In the lab, Fe3Pt (Cu3Au (L1_2) type, ordered, Pm-3m) shows a saturation moment per atom of 2.2 μB (extrapolated to 0 K, magnetization). In the lab, Fe3Pt (Cu3Au type, Pm-3m) shows an ordered moment of 2.7 μB (for Fe, 4.2 K, atomically ordered). DFT-r2SCAN gives Fe$_{3}$Pt in P4/mbm, no. 127 a largest atom-resolved magnetic moment of 3.11 Bohr magnetons, a spontaneous magnetization of 2.07 T, a magnitude of the spin polarization at the Fermi level of 59 % and a magnetic energy difference ΔE = E$_{other}$ − E$_{FM}$ (lowest-energy other order) of 130 meV per magnetic atom.
r2SCAN+rVV10 gives Ru$_{3}$Te$_{5}$ in Pmn2$_{1}$, no. 31 a net spin moment of 0.00 μ_B/atom.
DFT-HSE06 gives Ca$_{2}$ZrS$_{4}$ in Cmmm, no. 65 a theoretical E$_{g}$ (direct) of 2.43 eV.
DFT-r2SCAN gives SrZrO$_{3}$ in P6$_{3}$/mmc, no. 194 a high-frequency dielectric constant ε$_{∞}$ (r2SCAN) of 3.78.
r2SCAN+rVV10 predicts that LaBiZnO$_{4}$ in P4/nmm, no. 129 has a density of 6.94 g/cm³, an energy above the convex hull of competing phases of 162 meV per atom, an atomisation energy per atom of 5.00 eV per atom and a D(E$_{F}$) of 0.06 per eV per atom.
r2SCAN+rVV10 gives CdBeSe$_{2}$ in Pna2$_{1}$, no. 33 a density of 5.28 g/cm³, an energy above the convex hull of competing phases of 20 meV per atom and an atomisation energy per atom of 3.47 eV per atom.
Experiment gives SrCO3 (Pnma) a volume of 12.84 Å³/atom (diffraction). DFT-r2SCAN gives calcite-type SrCO$_{3}$ in R$\bar{3}$c, no. 167 an atomic volume of 14.4 Å3/atom.
r2SCAN+U predicts that CuCo$_{2}$FeO$_{5}$ in C2/m, no. 12 has a net spin moment of 0.00 μ_B/atom.